* NaNi6In13 (space group I-4m2): DFT-r2SCAN mean atomic volume 19 Å3/atom
* TlIn7P8 (space group F-43m): r2SCAN+rVV10 mean atomic volume 26 Å3/atom
* Ti3CrC4 (space group Cmmm): DFT-r2SCAN mean atomic volume 10 Å3/atom
* FeNi2Te (space group Cmcm): DFT-r2SCAN mean atomic volume 15 Å3/atom
* ZnTi4N3 (space group P63/mmc): DFT-r2SCAN mean atomic volume 11 Å3/atom
* Ca2Pd7Al (space group P4/mmm): DFT-r2SCAN mean atomic volume 17 Å3/atom
* Ba3Ta6Si4O26 (space group P-62m): DFT-r2SCAN mean atomic volume 14 Å3/atom; vs experiment: volume = 13.91 Å³/atom (diffraction)
* NdZnAsO (space group P4/nmm): DFT-HSE06 mean atomic volume 19 Å3/atom